First-principles data

r2SCAN gives TaW2 (P-3m1) a resistivity from phonons at 300 K (in the basal plane) of 4.324 μΩ cm, a resistivity from phonons at 300 K (along c) of 4.362 μΩ cm, an electron-phonon coupling constant λ of 0.191 and an electrons' mean free path at 300 K of 22.32 nm.
PBEsol gives rhombohedral Mg2Ni3P (R-3m, No. 166) a resistivity from phonons at 300 K (in the basal plane) of 25.05 μΩ cm, a resistivity from phonons at 300 K (along c) of 8.636 μΩ cm, an electron-phonon coupling constant λ of 0.313 and an electrons' mean free path at 300 K of 7.543 nm.
Experiment gives Ta2C (P-3m1) a resistivity of 49 μΩ cm (293 K). r2SCAN gives anti-CdI2-type tantalum hemicarbide a resistivity from phonons at 300 K (in the basal plane) of 15.25 μΩ cm, a resistivity from phonons at 300 K (along c) of 12.04 μΩ cm, an electron-phonon coupling constant λ of 0.195 and an electrons' mean free path at 300 K of 17.71 nm.
In the lab, unstrained Ba (Im-3m) shows a resistivity of 36 μΩ cm (293 K) and a resistivity of 34.3 μΩ cm (300 K). r2SCAN gives barium-I (uniaxial [111] strain of +2.4%) a resistivity from phonons at 300 K (in the basal plane) of 26.26 μΩ cm, a resistivity from phonons at 300 K (along c) of 23.46 μΩ cm, an electron-phonon coupling constant λ of 0.213 and an electrons' mean free path at 300 K of 14.35 nm.
As measured, TaAl3 (I4/mmm) has a resistivity of 141.9 μΩ cm. PBEsol gives D022 tantalum trialuminide (remark: doubtful) a resistivity from phonons at 300 K (in the basal plane) of 24.31 μΩ cm, a resistivity from phonons at 300 K (along c) of 22.44 μΩ cm, an electron-phonon coupling constant λ of 0.121 and an electrons' mean free path at 300 K of 30.10 nm.
Measurements on ZrB2 (AlB2 type, P6/mmm) at ambient pressure find a resistivity of 9.2 μΩ cm (293 K). Measurements on ZrB2 (P6/mmm) at ambient pressure find a resistivity of 9.2 μΩ cm (298 K). r2SCAN gives AlB2-type zirconium diboride (at 10 gigapascals) a resistivity from phonons at 300 K (in the basal plane) of 4.173 μΩ cm, a resistivity from phonons at 300 K (along c) of 5.130 μΩ cm, an electron-phonon coupling constant λ of 0.119 and an electrons' mean free path at 300 K of 53.79 nm.
In the lab, unstrained Ni3Si (Pm-3m) shows a resistivity of 90 μΩ cm (295 K, upper end of the range 80–90 quoted in a review's table) and a resistivity of 93 μΩ cm (293 K). PBEsol gives cubic trinickel silicide (Pm-3m, No. 221) (uniaxial [111] strain of -1.6%) (remark: doubtful) a resistivity from phonons at 300 K (in the basal plane) of 36.47 μΩ cm, a resistivity from phonons at 300 K (along c) of 34.56 μΩ cm, an electron-phonon coupling constant λ of 0.108 and an electrons' mean free path at 300 K of 10.75 nm.
r2SCAN predicts that NiAs-type scandium monotelluride (P63/mmc, No. 194) has a resistivity from phonons at 300 K (in the basal plane) of 63.62 μΩ cm, a resistivity from phonons at 300 K (along c) of 27.75 μΩ cm, an electron-phonon coupling constant λ of 0.341 and an electrons' mean free path at 300 K of 4.776 nm.